First-principles data

RPBE run on tetragonal spinel LiZnNbO4 [P4322] finished: lattice parameter a = 6.203 angstrom, length of lattice vector c = 8.567 angstrom; vs experiment: a = 6.082 Å (tetragonally distorted spinel)
HSE06 run on chalcopyrite ZnGeP2 [I-42d] finished: lattice parameter a = 5.475 angstrom, length of lattice vector c = 10.736 angstrom; vs experiment: a = 5.465 Å
r²SCAN+rVV10 run on alpha-Bi2O2(SeO3) [Aem2] finished: lattice parameter a = 11.324 angstrom, cell parameter along the b axis = 16.244 angstrom, length of lattice vector c = 5.475 angstrom; vs experiment: a = 11.425, b = 16.244, c = 5.487 Å (293 K, diffraction, on the paper's own axes)
AM05 run on orthorhombic La3CuO2S3 [Pnma] finished: lattice parameter a = 13.893 angstrom, cell parameter along the b axis = 3.893 angstrom, length of lattice vector c = 12.392 angstrom; vs experiment: a = 14.032, b = 3.934, c = 12.521 Å (diffraction, on the paper's own axes)
r²SCAN+D3 run on spinel CdIn2O4 finished: lattice parameter a = 9.175 angstrom; vs experiment: a = 9.165 Å (spinel)
r²SCAN0 run on monoclinic InCl3 [C2/m] finished: lattice parameter a = 6.456 angstrom, cell parameter along the b axis = 11.171 angstrom, length of lattice vector c = 6.531 angstrom, beta = 108.30 deg; vs experiment: a = 6.415, b = 11.09, c = 6.292 Å (229.99 K, X-ray diffraction, on the paper's own axes)
vdW-DF-cx run on Rb(H2SeO3)(HSeO3) [P212121] finished: lattice parameter a = 5.932 angstrom, cell parameter along the b axis = 6.212 angstrom, length of lattice vector c = 17.814 angstrom; vs experiment: a = 5.919, b = 6.252, c = 17.951 Å (diffraction, on the paper's own axes)
rVV10 run on greenockite (CdS) finished: lattice parameter a = 4.200 angstrom, length of lattice vector c = 6.846 angstrom; vs experiment: a = 4.137 Å (wurtzite, 300 K)
LDA run on Mn15Si26 [I-42d] finished: lattice parameter a = 5.399 angstrom, length of lattice vector c = 64.007 angstrom; vs experiment: a = 5.531 Å (298 K)
vdW-DF2 run on LuCo3B2 [P6/mmm] finished: lattice parameter a = 5.047 angstrom, length of lattice vector c = 3.062 angstrom; vs experiment: a = 4.959, c = 3.035 Å (diffraction)
LDA run on otavite (CdCO3) [R-3c] finished: lattice parameter a = 4.900 angstrom, length of lattice vector c = 15.740 angstrom; vs experiment: a = 4.923, c = 16.287 Å (calcite type)
revPBE run on orthorhombic BaEu2ZnO5 [Pnma] finished: lattice parameter a = 12.710 angstrom, cell parameter along the b axis = 5.864 angstrom, length of lattice vector c = 7.357 angstrom; vs experiment: a = 7.179, b = 12.536, c = 5.791 Å (orthorhombic green phase (BaY2CuO5 type), (Pbnm setting, x-ray powder Rietveld refinement, on the paper's own axes)
LAK run on GdN [Fm-3m] finished: lattice parameter a = 5.028 angstrom; vs experiment: a = 4.99 Å (NaCl type)
HSE06 run on double perovskite Ba2NiWO6 finished: lattice parameter a = 8.066 angstrom; vs experiment: a = 8.075 Å (polycrystal, powder X-ray diffraction)
r²SCAN+D4 run on rock-salt MgS [Fm-3m] finished: lattice parameter a = 5.184 angstrom; vs experiment: a = 5.19 Å (cF8)
revTPSS run on orthorhombic As2O5 finished: lattice parameter a = 4.658 angstrom, cell parameter along the b axis = 8.587 angstrom, length of lattice vector c = 8.737 angstrom; vs experiment: a = 4.626, b = 8.449, c = 8.646 Å (diffraction, on the paper's own axes)
PBE0 run on thortveitite-type Mn2P2O7 finished: lattice parameter a = 6.642 angstrom, cell parameter along the b axis = 8.595 angstrom, length of lattice vector c = 4.564 angstrom, beta = 102.84 deg; vs experiment: a = 6.62, b = 8.578, c = 4.538 Å (powder, 296 K, X-ray diffraction, on the paper's own axes)
optB86b-vdW run on B1 BaSe finished: lattice parameter a = 6.591 angstrom; vs experiment: a = 6.593 Å (NaCl type, 298 K)
revPBE+D3 run on Bi7O5F11 [C2] finished: lattice parameter a = 13.580 angstrom, cell parameter along the b axis = 5.581 angstrom, length of lattice vector c = 9.276 angstrom, beta = 95.92 deg; vs experiment: a = 13.524, b = 5.529, c = 9.189 Å (293 K, powder X-ray diffraction, on the paper's own axes)
r2SCAN run on CrSb2 [Pnnm] finished: lattice parameter a = 6.085 angstrom, cell parameter along the b axis = 6.952 angstrom, length of lattice vector c = 3.323 angstrom; vs experiment: a = 6.028, b = 6.874, c = 3.272 Å (powder, on the paper's own axes)
revPBE run on cubic Laves phase ZrZn2 finished: lattice parameter a = 7.453 angstrom; vs experiment: a = 7.396 Å (MgCu2 (C15) type, at 35 at.% Zr)
r²SCAN+D4 run on triclinic K2B4O7 [P-1] finished: lattice parameter a = 6.480 angstrom, cell parameter along the b axis = 9.532 angstrom, length of lattice vector c = 10.364 angstrom, interaxial angle alpha = 89.46 deg, beta = 77.25 deg, lattice angle γ = 78.76 deg
B3LYP run on cubic SiI4 [Pa-3] (remark: it relaxed far from the starting structure) finished: lattice parameter a = 20.001 angstrom; vs experiment: a = 11.99 Å (cubic, X-ray diffraction)
vdW-DF-cx run on hexagonal Fe2P finished: lattice parameter a = 5.675 angstrom, length of lattice vector c = 3.438 angstrom; vs experiment: a = 5.865, c = 3.456 Å (Fe2P type)
optB86b-vdW run on tetragonal Ni2B [I4/mcm] finished: lattice parameter a = 4.951 angstrom, length of lattice vector c = 4.249 angstrom; vs experiment: a = 4.992, c = 4.247 Å
rVV10 run on hexagonal Gd5Si3 [P63/mcm] finished: lattice parameter a = 8.599 angstrom, length of lattice vector c = 6.427 angstrom; vs experiment: a = 8.51, c = 6.39 Å (Mn5Si3 type)
revTPSS run on spinel HgIn2S4 finished: lattice parameter a = 10.965 angstrom; vs experiment: a = 10.812 Å
optB86b-vdW run on B2 ZrRu [Pm-3m] finished: lattice parameter a = 3.249 angstrom; vs experiment: a = 3.253 Å (diffraction)
HSE06 run on Ba2ZnWO6 [Fm-3m] finished: lattice parameter a = 8.120 angstrom; vs experiment: a = 8.116 Å
revPBE+D3 run on rock-salt CaTe [Fm-3m] finished: lattice parameter a = 6.265 angstrom; vs experiment: a = 6.358 Å (cubic)
PBE run on MgO [Fm-3m] finished: lattice parameter a = 4.254 angstrom; vs experiment: a = 4.213 Å (face-centred cubic)
rVV10 run on tetragonal BaCuSF [P4/nmm] finished: lattice parameter a = 4.137 angstrom, length of lattice vector c = 9.076 angstrom; vs experiment: a = 4.123, c = 9.033 Å